Task: estimate the HISS result for Ti2Tl (I4/mmm).
Answer: calculated energy band gap 0.00 eV

Task: estimate the HSE06 result for CuGa3As2Te2 (P-4m2) (+1% (110) biaxial strain, out-of-plane dimension fixed).
Answer: calculated energy band gap 0.82 eV

Q: What does HSE06 give for HfSiC2 (Cm)?
A: The calculated energy band gap is 1.70 eV.

Task: estimate the rVV10 result for 1T-stannic selenide (remark: doubtful: it relaxed to a cell whose proportions differ from the given one's by over 8%).
Answer: calculated energy band gap 0.13 eV
Measurements on SnSe2 (P-3m1) find a band gap of 1.02 eV.

Q: What does AM05 give for Zr2TaSiC4 (P3m1) (+3% (11-20) biaxial strain, out-of-plane dimension fixed)?
A: The calculated energy band gap is 0.00 eV.

Q: What does rMS-RPBEl give for K2GeH6 (P-3m1)?
A: The calculated energy band gap is 1.26 eV.

Task: estimate the HISS result for Mg2Hg2S3Se (R3m).
Answer: calculated energy band gap 1.51 eV

Task: estimate the DD-r2SCANH result for ordered SrS0.5Te0.5 (R-3m).
Answer: calculated energy band gap 2.98 eV

Task: estimate the AM05 result for InGaAl2O6 (R3m).
Answer: calculated energy band gap 2.39 eV

Task: estimate the PBEsol result for ScZr2Al6 (P6/mmm) (in the ScZr2Ga6 lattice).
Answer: calculated energy band gap 0.00 eV

Task: estimate the AM05 result for 2H-silver aluminium oxide.
Answer: calculated energy band gap 1.60 eV
Experiment gives AgAlO2 (Pna21) a band gap of 2.95 eV (powder).

Task: estimate the r²SCAN result for NiPdAu2Sn8 (I4/mmm).
Answer: calculated energy band gap 0.00 eV